Computed values

tetragonal ThOS (space group P4/nmm, no. 129) by HSE06 hybrid DFT → calculated max. energy gap near E_F 2.049 eV, calculated HOMO-LUMO gap 2.049 eV; vs measured: optical gap 2.22 eV (at an unstated temperature, by optical absorption, on a single crystal)
monoclinic SnGe₂N₄(010) slab (space group P2₁/m, no. 11), 8.0 Å film by DFT-LDA → calculated energy band gap 0.27 eV
trigonal InGaAlP₃(11-20) slab (space group P3m1, no. 156), 6.0 Å film by DFT-LDA (remark: doubtful: it includes the strain energy of another functional's geometry) → surface energy per unit area 0.97 J/m2
2H-TaS2 (space group P63/mmc) by MS2 (remark: doubtful) → electronic density of states near the Fermi level (within about 0.4 eV) 0.601 states/eV per atom
rhombohedral ordered Mg₀.₅Zn₀.₅O(10-10) slab (space group R-3m, no. 166), 5.3 Å film by PBE+D3 → ionization energy 4.96 eV
MnP-type PdSi (space group Pnma), (010) surface, 3.5 Å film by DFT (PBE) → electronic density of states near the Fermi level (within about 0.2 eV) 0.477 states/eV per atom
trigonal ordered GaTe₀.₅Se₀.₅ (space group P-3m1, no. 164), sheet, 3 layers by PBE+D3 (remark: doubtful) → conduction band minimum below the vacuum level 4.34 eV
trigonal AuCuSb₂(10-10) slab (space group P-3m1, no. 164), 11.1 Å film by DFT (PBEsol) → surface energy per unit area 0.52 J/m2